Computed values

DFT-HSE06 predicts that InGaSeTe (P-6m2) has a calculated electronic band gap of 1.04 eV.
PET-MAD-S 1.6 (machine-learned potential) predicts that rutile IrO2 (+2% biaxial strain in the (110) plane) has a volume per atom of 11.0 A^3/atom. In experiments on unstrained IrO2 (P42/mnm), the volume is 10.68 Å³/atom (diffraction).